Calculated properties

- gold copper oxide AuCuO2 (space group R-3m): GGA-PBE density of states within about 0.2 eV of the Fermi level 0.501 states/eV per atom, mean Fermi velocity 3.232 10⁵ m/s
- strontium hafnium oxide SrHfO3 (space group Imma): r²SCAN (remark: doubtful: it includes the strain energy of another functional's geometry) energy of formation -3.65 eV per atom [lab value: SrHfO3 (Pnma): formation enthalpy = -3.6969 eV/atom (298 K)]
- strontium iron niobium oxide Sr2FeNbO6 (space group P4/mmm): GGA-PBE (remark: doubtful) spin polarisation near the Fermi level -40.90 %
- potassium zinc phosphide KZnP (space group P63/mmc): PET-OMat-S+D3(BJ) (machine-learned potential) (remark: without LO-TO splitting) top optical phonon 326 cm⁻¹
- niobium phosphide NbP (space group P-6m2): GGA-PBE volume 16.1 Å³ per atom
- Al3GaO6 (space group Cm), +4.5% biaxial strain in the (010) plane: GGA-PBEsol theoretical band gap 2.93 eV [lab value: Al3GaO6 (alloy, R-3c): band gap = 7.88 eV (film, XPS energy-loss onset)]
- calcium silver arsenide CaAgAs (space group P63/mmc), uniaxially strained by +3% along [11-20], zero transverse strain: GGA-PBEsol energy relative to the unstrained cell 7.722 meV/atom, uniaxial stress, positive in tension 3.854 GPa
- ZrTi3Si3Ge (space group Pm): PET-OMat-S (machine-learned potential) bulk modulus 138 GPa
- molybdenum oxide Mo3O (space group P-31c), under an applied pressure of 4.5 GPa: GGA-PBEsol density of states within about 0.4 eV of the Fermi level 0.796 states/eV per atom
- In2CS (space group P3m1), -1% biaxial strain in the (0001) plane: HSE theoretical smallest direct gap 0.466 eV
- cesium gold indium chloride Cs2AuInCl6 (space group Pmn21), under an applied pressure of 2 GPa: LAK theoretical smallest direct gap 1.472 eV
- Cs-Au compound CsAu (space group Pm-3m), [111] axis strained uniaxially by -2.25%: PET-OMAD-S (machine-learned potential) volume 35.5 Å³ per atom [lab value: unstrained CsAu (Pm-3m): volume = 38.60 Å³/atom (293 K, diffraction)]